Simulation summary

When alpha-Sn (space group Fd-3m) is calculated with PBE+D2, the cell volume per atom is 34 Å^3/atom. In the lab, it shows a volume of 34.19 Å³/atom (diffraction). We ran GGA-PBEsol on zinc-blende BeSe (space group F-43m) (+1% uniaxial strain along [110]) and found that its ε(0) is 8.